In experiments on ZnCO3 (R-3c) at ambient pressure, the highest zone-centre phonon is 1408 cm⁻¹ (powder, Raman). We ran DFT-PBEsol on smithsonite (ZnCO3) [R-3c] (at 5 GPa) (remark: without LO-TO splitting) and found that its top zone-centre optical mode is 1428 cm-1. When layered hexagonal aluminum nitride is calculated with PET-OMat-S (machine-learned potential), the energy difference ΔE with respect to the zincblende phase is 93.15 meV atom⁻¹. When K2TaNbO6 [#6] is calculated with DFT-PBE (remark: doubtful: it includes the strain energy of another functional's geometry), the heat of formation is -2.59 eV per atom. When AuBiS2 [#156] is calculated with DFT-r2SCAN, the calculated energy band gap is 0.00 eV.